* In$_{3}$AlSc$_{4}$Y$_{2}$N$_{10}$ in No. 5: SevenNet-0 (machine-learned potential) volume 12.3 Å³ per atom
* KICl$_{2}$ in No. 15: r²SCAN volume 37.9 Å³ per atom; vs experiment: KICl2 (P21/c): volume 33.47 Å³/atom (diffraction)
* Pd12SnBiAs2 in P2/m: GGA-PBEsol volume 15.6 Å³ per atom
* VTe$_{2}$H in No. 160: rVV10 volume 19.4 Å³ per atom